{"formula": "ZnCN₂ (zinc carbodiimide)", "sg": "I4̄2d", "case": "ε_[110] = -1%, uniaxial", "xc": "HSE06", "computed band gap [eV]": 4.86, "experiment": "unstrained ZnCN2 (I-42d): band gap 4.32 eV (indirect gap)"}